DFT-PBEsol predicts that B2 LaZn has a volume of 25.1 Å³ per atom. When it is measured, the volume is 26.37 Å³/atom (diffraction).
PBE+D3(BJ) gives CdI2-type nickel dioxide (-0.5% isotropic strain within the (0001) plane) a volume of 10.0 Å³ per atom.
DFT-PBE predicts that CuPt-ordered Ga2PAs (R3m) (+1.5% biaxial strain in the (11-20) plane) has a volume of 23.1 Å³ per atom.
DFT-PBE gives Rh5MnSc2B2 (P4/mbm) a volume of 13.4 Å³ per atom. As measured, it has a volume of 13.43 Å³/atom (diffraction).